{"formula": "LaNbSi", "sg": "P4/nmm, No. 129", "xc": "r²SCAN", "G [GPa]": 34.9, "Young's modulus E [GPa]": 89.8, "Poisson's coefficient ν": 0.29, "theoretical density [g/cc]": 6.15, "bulk modulus under hydrostatic loading [GPa]": 66.7, "A^U": 1.4}
{"formula": "C18H14F4N2O2", "sg": "P-1", "xc": "r2SCAN+rVV10", "G [GPa]": 8.0, "Young's modulus E [GPa]": 21.0, "Poisson's coefficient ν": 0.31, "theoretical density [g/cc]": 1.66, "bulk modulus under hydrostatic loading [GPa]": 13.8, "A^U": 11}
{"formula": "Ca3ScAg4", "sg": "P4/mmm", "xc": "r²SCAN", "G [GPa]": 19.1, "Young's modulus E [GPa]": 50.7, "Poisson's coefficient ν": 0.32, "theoretical density [g/cc]": 5.25, "bulk modulus under hydrostatic loading [GPa]": 48.1, "A^U": 0.19}
{"formula": "SrMgAg5", "sg": "I-4m2", "xc": "r²SCAN", "G [GPa]": 22.4, "Young's modulus E [GPa]": 60.4, "Poisson's coefficient ν": 0.35, "theoretical density [g/cc]": 7.47, "bulk modulus under hydrostatic loading [GPa]": 65.8, "A^U": 0.48}
{"formula": "LaFeC", "sg": "Fmmm, No. 69", "xc": "r2SCAN+rVV10", "G [GPa]": 26.8, "Young's modulus E [GPa]": 71.4, "Poisson's coefficient ν": 0.33, "theoretical density [g/cc]": 6.82, "bulk modulus under hydrostatic loading [GPa]": 64.2, "A^U": 19}
{"formula": "Y₇Ni₂Te₂", "sg": "Imm2, No. 44", "xc": "r²SCAN", "G [GPa]": 30.6, "Young's modulus E [GPa]": 78.8, "Poisson's coefficient ν": 0.29, "theoretical density [g/cc]": 5.63, "bulk modulus under hydrostatic loading [GPa]": 61.5, "A^U": 0.20}
{"formula": "Nb3Ir2Pd", "sg": "P4/mmm", "xc": "r²SCAN", "G [GPa]": 99.0, "Young's modulus E [GPa]": 262, "Poisson's coefficient ν": 0.32, "theoretical density [g/cc]": 13.3, "bulk modulus under hydrostatic loading [GPa]": 244, "A^U": 1.3}
{"formula": "Mg₂Ni₃Sb", "sg": "R3̄m, No. 166", "xc": "r²SCAN", "G [GPa]": 60.5, "Young's modulus E [GPa]": 155, "Poisson's coefficient ν": 0.28, "theoretical density [g/cc]": 6.42, "bulk modulus under hydrostatic loading [GPa]": 118, "A^U": 0.37}
{"formula": "Ca₂LaNbO₆", "sg": "R3, No. 146", "xc": "r²SCAN", "G [GPa]": 49.8, "Young's modulus E [GPa]": 132, "Poisson's coefficient ν": 0.32, "theoretical density [g/cc]": 4.71, "bulk modulus under hydrostatic loading [GPa]": 119, "A^U": 0.48}
{"formula": "Hf₂RhCu", "sg": "P4/mmm, No. 123", "xc": "r²SCAN", "G [GPa]": 47.5, "Young's modulus E [GPa]": 130, "Poisson's coefficient ν": 0.37, "theoretical density [g/cc]": 12.8, "bulk modulus under hydrostatic loading [GPa]": 165, "A^U": 0.50}
{"formula": "monoclinic AgSbS₂", "sg": "C2/c, No. 15", "xc": "r²SCAN", "G [GPa]": 10.9, "Young's modulus E [GPa]": 28.7, "Poisson's coefficient ν": 0.31, "theoretical density [g/cc]": 5.02, "bulk modulus under hydrostatic loading [GPa]": 23.1, "A^U": 1.1, "experiment": "density = 5.26 g/cm³ (miargyrite)"}
{"formula": "Sc₆GeP₂S₃", "sg": "C2/m, No. 12", "xc": "r²SCAN", "G [GPa]": 67.3, "Young's modulus E [GPa]": 164, "Poisson's coefficient ν": 0.22, "theoretical density [g/cc]": 3.71, "bulk modulus under hydrostatic loading [GPa]": 96.9, "A^U": 0.31}
{"formula": "Ga₄Cr₂O₉", "sg": "P3̄c1, No. 165", "xc": "r2SCAN+U", "G [GPa]": 112, "Young's modulus E [GPa]": 290, "Poisson's coefficient ν": 0.29, "theoretical density [g/cc]": 6.02, "bulk modulus under hydrostatic loading [GPa]": 234, "A^U": 0.07}
{"formula": "millerite (NiS)", "xc": "r²SCAN", "G [GPa]": 64.3, "Young's modulus E [GPa]": 151, "Poisson's coefficient ν": 0.18, "theoretical density [g/cc]": 5.43, "bulk modulus under hydrostatic loading [GPa]": 77.6, "A^U": 0.35, "experiment": "density = 5.5 g/cm³ (rhombohedral), bulk modulus = 111 GPa (single crystal, single-crystal X-ray diffraction to 34.7 GPa)"}
{"formula": "ScCoIr2B2", "sg": "Cmmm", "xc": "r²SCAN", "G [GPa]": 142, "Young's modulus E [GPa]": 360, "Poisson's coefficient ν": 0.27, "theoretical density [g/cc]": 11.9, "bulk modulus under hydrostatic loading [GPa]": 263, "A^U": 0.18}
{"formula": "CaAl2Ge2", "sg": "P-3m1", "xc": "r²SCAN", "G [GPa]": 48.1, "Young's modulus E [GPa]": 115, "Poisson's coefficient ν": 0.20, "theoretical density [g/cc]": 3.69, "bulk modulus under hydrostatic loading [GPa]": 63.4, "A^U": 0.24}
{"formula": "B-type Y₂O₃", "xc": "r²SCAN", "G [GPa]": 69.5, "Young's modulus E [GPa]": 181, "Poisson's coefficient ν": 0.30, "theoretical density [g/cc]": 5.45, "bulk modulus under hydrostatic loading [GPa]": 152, "A^U": 0.88, "experiment": "density = 5.43 g/cm³ (monoclinic), bulk modulus = 159 GPa (powder, pressure-volume equation of state); Y2O3 (Ia-3): shear modulus = 65 GPa, Young's modulus = 173 GPa (polycrystal, 293 K), Poisson's ratio = 0.295 (293 K)"}
{"formula": "BaPt₄CuSn₂", "sg": "R3̄m, No. 166", "xc": "r²SCAN", "G [GPa]": 24.9, "Young's modulus E [GPa]": 68.9, "Poisson's coefficient ν": 0.38, "theoretical density [g/cc]": 12.3, "bulk modulus under hydrostatic loading [GPa]": 92.0, "A^U": 2.3}
{"formula": "MnPd₂Ag", "sg": "P4/mmm, No. 123", "xc": "r²SCAN", "G [GPa]": 51.9, "Young's modulus E [GPa]": 139, "Poisson's coefficient ν": 0.34, "theoretical density [g/cc]": 10.1, "bulk modulus under hydrostatic loading [GPa]": 139, "A^U": 1.9}
{"formula": "Zr₆AuBi₂", "sg": "P6̄2m, No. 189", "xc": "r²SCAN", "G [GPa]": 55.7, "Young's modulus E [GPa]": 144, "Poisson's coefficient ν": 0.29, "theoretical density [g/cc]": 9.29, "bulk modulus under hydrostatic loading [GPa]": 113, "A^U": 0.12}
{"formula": "AlTi₄S₈", "sg": "F4̄3m, No. 216", "xc": "r²SCAN", "G [GPa]": 38.3, "Young's modulus E [GPa]": 97.2, "Poisson's coefficient ν": 0.27, "theoretical density [g/cc]": 3.16, "bulk modulus under hydrostatic loading [GPa]": 70.7, "A^U": 0.14}
{"formula": "Rb3Ir2H9", "sg": "P63/mmc", "xc": "r²SCAN", "G [GPa]": 9.1, "Young's modulus E [GPa]": 23.6, "Poisson's coefficient ν": 0.29, "theoretical density [g/cc]": 4.70, "bulk modulus under hydrostatic loading [GPa]": 19.2, "A^U": 0.43}
{"formula": "MgHfZn", "sg": "P4/nmm, No. 129", "xc": "r²SCAN", "G [GPa]": 46.0, "Young's modulus E [GPa]": 114, "Poisson's coefficient ν": 0.24, "theoretical density [g/cc]": 7.76, "bulk modulus under hydrostatic loading [GPa]": 72.4, "A^U": 1.5}
{"formula": "ZrIrSn", "sg": "F4̄3m, No. 216", "xc": "r²SCAN", "G [GPa]": 44.1, "Young's modulus E [GPa]": 121, "Poisson's coefficient ν": 0.37, "theoretical density [g/cc]": 10.4, "bulk modulus under hydrostatic loading [GPa]": 152, "A^U": 0.14}
{"formula": "CaZn₁₁Ge", "sg": "C2/m, No. 12", "xc": "r²SCAN", "G [GPa]": 41.9, "Young's modulus E [GPa]": 106, "Poisson's coefficient ν": 0.27, "theoretical density [g/cc]": 6.73, "bulk modulus under hydrostatic loading [GPa]": 74.5, "A^U": 0.24}
{"formula": "GdScGeH", "sg": "I4/mmm, No. 139", "xc": "r²SCAN", "G [GPa]": 58.7, "Young's modulus E [GPa]": 141, "Poisson's coefficient ν": 0.20, "theoretical density [g/cc]": 6.42, "bulk modulus under hydrostatic loading [GPa]": 77.6, "A^U": 0.13}
{"formula": "Zr2TeSe3", "sg": "C2/m", "xc": "r2SCAN+rVV10", "G [GPa]": 21.2, "Young's modulus E [GPa]": 51.6, "Poisson's coefficient ν": 0.22, "theoretical density [g/cc]": 5.56, "bulk modulus under hydrostatic loading [GPa]": 25.1, "A^U": 3.0}
{"formula": "InAl₄Te₇", "sg": "Pmn2₁, No. 31", "xc": "r2SCAN+rVV10", "G [GPa]": 12.4, "Young's modulus E [GPa]": 30.7, "Poisson's coefficient ν": 0.24, "theoretical density [g/cc]": 4.54, "bulk modulus under hydrostatic loading [GPa]": 19.6, "A^U": 0.97}
{"formula": "Ba₂RuOF₆", "sg": "Cc, No. 9", "xc": "r²SCAN", "G [GPa]": 33.0, "Young's modulus E [GPa]": 84.8, "Poisson's coefficient ν": 0.28, "theoretical density [g/cc]": 5.41, "bulk modulus under hydrostatic loading [GPa]": 61.5, "A^U": 1.2}
{"formula": "Sc₃Mo₂Si₃", "sg": "P6₃/mcm, No. 193", "xc": "r²SCAN", "G [GPa]": 95.4, "Young's modulus E [GPa]": 235, "Poisson's coefficient ν": 0.23, "theoretical density [g/cc]": 5.07, "bulk modulus under hydrostatic loading [GPa]": 147, "A^U": 0.29}
{"formula": "MgGeTeO₆", "sg": "P3̄1c, No. 163", "xc": "r²SCAN", "G [GPa]": 79.1, "Young's modulus E [GPa]": 199, "Poisson's coefficient ν": 0.26, "theoretical density [g/cc]": 5.47, "bulk modulus under hydrostatic loading [GPa]": 128, "A^U": 0.62}
{"formula": "CsMgI₃", "sg": "P6₃/mmc, No. 194", "xc": "r2SCAN+rVV10", "G [GPa]": 4.7, "Young's modulus E [GPa]": 12.7, "Poisson's coefficient ν": 0.36, "theoretical density [g/cc]": 4.46, "bulk modulus under hydrostatic loading [GPa]": 15.3, "A^U": 15}